Calculations on a neutral Sb-on-Te antisite (site 2 of 3) in La2SbTe3 (space group P4/nmm) (24-atom cell) with SG4 yield a density of states within about 0.4 eV of the Fermi level of 0.329 states/eV per atom.
With HSE06 hybrid DFT, we obtain for Al substituting for Zn (site 1 of 3) in MgLa2Zn4Si3 (space group C222) (1 in 12) a density of states within about 0.4 eV of the Fermi level of 0.278 states/eV per atom.
With r2SCAN meta-GGA, we obtain for a neutral Sc-on-In antisite in Sc2Au3In (space group P-3m1) (36-atom cell) a density of states within about 0.4 eV of the Fermi level of 0.501 states/eV per atom.
Calculations on a neutral vacant gallium site (Va_Ga) (5-fold site) in Sr3Zn8Ga3 (space group P-1) (28-atom cell) with optB88-vdW yield a density of states within about 0.4 eV of the Fermi level of 0.417 states/eV per atom.
With rev-vdW-DF2, we obtain for Ga substituting for Zn in YRuZn2 (space group I4/mmm) (1 in 16) a density of states within about 0.4 eV of the Fermi level of 0.393 states/eV per atom.
With BLYP, we obtain for ZrRh2Cu (space group Fm-3m) a density of states within about 0.4 eV of the Fermi level of 0.681 states/eV per atom.
With r²SCAN+SOC, we obtain for Se substituting for P in La8P3NS3 (space group R-3m) (1 in 6) a density of states within about 0.4 eV of the Fermi level of 0.603 states/eV per atom.
Calculations on boron incorporated on the nitrogen sublattice (B_N) (next to 1 Mo and 5 W) in ZrW2MoN2 (space group P4mm) (25% B) with optB86b-vdW yield a density of states within about 0.4 eV of the Fermi level of 0.657 states/eV per atom.
Calculations on phosphorus incorporated on the nitrogen sublattice (P_N) (next to 4 Hf, 1 V and 1 W) in HfV2WN2 (space group P4mm) (12.5% P) with DFT (PBEsol) yield a density of states within about 0.4 eV of the Fermi level of 0.575 states/eV per atom.
Calculations on neutral palladium on the platinum site (Pd_Pt) (site 1 of 2) in Ti5Pt4Pd (space group P4/mmm) (40-atom cell) with r2SCAN meta-GGA yield a density of states within about 0.4 eV of the Fermi level of 0.993 states/eV per atom.
Calculations on Fe substituting for Co in Hf2CoGe2 (space group Cmmm) (1 in 6) with HSE06 hybrid DFT yield a density of states within about 0.4 eV of the Fermi level of 0.221 states/eV per atom, a spin polarisation near the Fermi level of 14.11 %, a net spin moment of the cell of 11.46 μB and a largest spin moment on one atom of 2.788 μB.
With HSE06 hybrid DFT, we obtain for F substituting for O in BaRuO3 (space group P63mc) (8.33% F) (remark: doubtful: the cells may differ in a second way, such as a distortion that only some of them made, so their differences needn't come from the stated change) a density of states within about 0.4 eV of the Fermi level of 0.162 states/eV per atom.
With r²SCAN+rVV10, we obtain for a neutral vacant titanium site (Va_Ti) (next to 4 Al and 8 Ti) in Ti4CuAl (space group P4/mmm) (24-atom cell) a density of states within about 0.4 eV of the Fermi level of 0.841 states/eV per atom.
With AM05, we obtain for the neutral zinc self-interstitial (Zn_i) in Ba2Zn6Sn3 (space group P31m) (33-atom cell) a density of states within about 0.4 eV of the Fermi level of 0.228 states/eV per atom.
Calculations on AlB2-type chromium diboride (space group P6/mmm) with MGGAC yield a density of states within about 0.4 eV of the Fermi level of 0.324 states/eV per atom, a spin polarisation near the Fermi level of 55.04 % and a largest spin moment on one atom of 2.241 μB. In experiments on it, the ordered moment is 0.5 μB (hexagonal C32 (AlB2-type), single crystal, for Cr, neutron scattering).
With r²SCAN+SOC, we obtain for a neutral vacant platinum site (Va_Pt) (site 1 of 7) in Pt11In5 (space group P2/m) (32-atom cell) a density of states within about 0.4 eV of the Fermi level of 0.397 states/eV per atom.
With DFT (PBEsol), we obtain for the (100) surface of Y3GeC (space group Cmcm) (7.4 Å film) a density of states within about 0.4 eV of the Fermi level of 0.616 states/eV per atom.
Calculations on zirconium incorporated on the lanthanum sublattice (Zr_La) in LaAg4Zn (space group F-43m) (1 in 4) with HSEsol yield a density of states within about 0.4 eV of the Fermi level of 0.391 states/eV per atom.
With DFT (PBEsol), we obtain for LuNi4Cd (space group F-43m) a density of states within about 0.4 eV of the Fermi level of 0.861 states/eV per atom.
Calculations on a substitutional silicon atom (Si_Cr) (14-fold site) in A15 elemental chromium (1 in 32) with r2SCAN meta-GGA yield a density of states within about 0.4 eV of the Fermi level of 0.730 states/eV per atom.
Calculations on a neutral Y-on-Pd antisite (3-fold site) in Y2Pd6P3 (space group P31m) (33-atom cell) with DFT (PBEsol) yield a density of states within about 0.4 eV of the Fermi level of 0.436 states/eV per atom.
Calculations on platinum incorporated on the silver sublattice (Pt_Ag) in Mo6CoAg (space group Pm-3) (1 in 4) with r2SCAN meta-GGA yield a density of states within about 0.4 eV of the Fermi level of 0.846 states/eV per atom, a spin polarisation near the Fermi level of -13.80 % and a largest spin moment on one atom of 1.830 μB.
Calculations on the neutral oxygen interstitial (O_i) in Ni5Ga6 (space group C2/m) (33-atom cell) with DFT-LDA yield a density of states within about 0.4 eV of the Fermi level of 0.403 states/eV per atom.
Calculations on Co substituting for Pt in Nb2PtSi2 (space group P4/mbm) (1 in 6) with optPBE-vdW yield a density of states within about 0.4 eV of the Fermi level of 0.569 states/eV per atom.